Computed values

According to MACE-MPA-0 (machine-learned potential), MnCoPtPd [Pmmm] has an E_form of -0.17 eV atom⁻¹.
At the GGA-PBE level, LaCuOSe [P4/nmm] (-2% biaxial strain in the (110) plane) shows a unit-cell parameter a of 4.071 Å, a unit cell dimension c of 8.666 Å, a ρ of 6.881 g/cc, a mean nearest-neighbour (NN) spacing of 2.445 Å, a shortest Se–neighbor distance in the first coordination shell of 2.511 Å and a maximum distance from Se to its first-shell neighbors of 2.511 Å. As measured, unstrained LaCuOSe (P4/nmm) has a = 4.067, c = 8.801 Å.
At the GGA-PBEsol level, Pb₂SiSe₄ [P2₁/c] (ε_biax = -0.75% in the (001) plane) shows a hole effective mass (harmonic mean over directions) of 0.455 m_e, an E(ε) − E(0) of 0.284 meV atom⁻¹ and a ⟨σ∥⟩ (tension positive) of -0.188 GPa.
According to LDA, Ti₃TaCo₁₂ [R-3m] (ε_biax = +1.2% in the (0001) plane) has a N(E) within ~0.4 eV of EF of 1.221 states/eV per atom, an E(ε) − E(0) of 4.848 meV atom⁻¹ and a ⟨σ∥⟩ (tension positive) of 6.697 GPa.
At the GGA-PBE level, hexagonal Ni₃N (ε_biax = -2% in the (0001) plane) shows a volume per atom of 9.7 Å^3/atom.
At the GGA-PBE level, Dy₄Fe₁₃B₄ [Cmmm] shows an E_form of -0.01 eV atom⁻¹.
According to EAM (force field), CoPtPdNi [Pmmm] has a volume per atom of 12.9 Å^3/atom.
At the rev-vdW-DF2 level, L10 CoNi shows a N(E) within ~0.2 eV of EF of 1.134 states/eV per atom, a Fermi velocity averaged over the Fermi surface of 3.284 10⁵ m/s, a spin polarization near EF of -73.62 % and a highest spin magnetic moment among all atomic sites of 1.646 μ_B. Measurements on CoNi (Fm-3m) find an ordered moment of 1.8 μB (for Co, neutron diffraction).
At the GGA-PBEsol level, Sn₂CGe [Pmm2] shows a softest optical mode frequency at q = 0 (negative if unstable) of 75.71 cm-1.
According to GGA-PBE, a sheet of InGaSe₂ (remark: doubtful) has a conduction band minimum below the vacuum level of 4.11 eV.
At the SevenNet-0 (machine-learned potential) level, Nb3MoCo12 [P4/mmm] shows an incompressibility of 225 GPa.
At the Stillinger-Weber (force field) level, HgZn₃S₂Se₂ [P3m1] shows a volume per atom of 22.7 Å^3/atom.